Simulation summary

bcc Fe (001) surface (No. 229), d_slab = 7.0 Å | DFT-PBEsol | work function 4.00 eV [measured: work function = 4.67 eV ((001) face)]
NiSi2 (Fm-3m), (110) surface, 7.6 Å film | DFT-PBE | work function 4.59 eV [measured: NiSi2 (Fm-3m): work function = 5.03 eV]
RhGe (001) surface (No. 62), d_slab = 6.5 Å | DFT-PBE | work function 4.56 eV
monoclinic CoGe (C2/m), (100) surface, 5.7 Å film | MS2 | work function 4.54 eV
NiAl, (110)-oriented film, thickness t ≈ 8 Å | DFT-PBEsol | work function 4.81 eV
SnSSe, F substituting for S (FS) in a sheet, dopant: F, 14.3% | PBE+D3(BJ) (remark: doubtful) | work function 5.26 eV
HfTaN2 (11-20) surface (No. 187), d_slab = 4.5 Å | DFT-PBE | work function 3.91 eV
HfTi2 (100) surface (No. 12), d_slab = 9.7 Å | DFT-PBEsol | work function 4.34 eV
CaBGeP (100) surface (No. 129), d_slab = 4.0 Å | DFT (LDA) | work function 4.10 eV
α-WP2 (100) surface, d_slab = 7.4 Å | RPBE | work function 4.59 eV
PdAuSn2 (P-3m1), (11-20) surface, 8.5 Å film | DFT-PBE | work function 4.41 eV
CoNiSi2 (010) surface (No. 31), d_slab = 10.3 Å | DFT (r2SCAN) | work function 5.01 eV